Calculated properties

Experimentally, Bi2S3 (Pnma) has a volume of 25.36 Å³/atom (diffraction). BLYP predicts that bismuthinite (Bi2S3) (Pnma) (remark: it relaxed far from the starting structure) has a volume of 32.8 Å³/atom.

Measurements on CuSe (P63/mmc) find a volume of 19.31 Å³/atom (diffraction). rVV10 predicts that klockmannite CuSe has a volume of 21.0 Å³/atom.